1. SrLiZn2Ga (Imm2, no. 44): r2SCAN+SOC volume 21 Å³/atom
2. FeB2 (P6/mmm, no. 191): GGA-PBEsol volume 7 Å³/atom [experiment: volume = 8.12 Å³/atom (diffraction)]
3. Na3LiCu4S4 (C2/m, no. 12): HSE volume 17 Å³/atom
4. AuAl (P63/mmc, no. 194): GGA-PBEsol volume 18 Å³/atom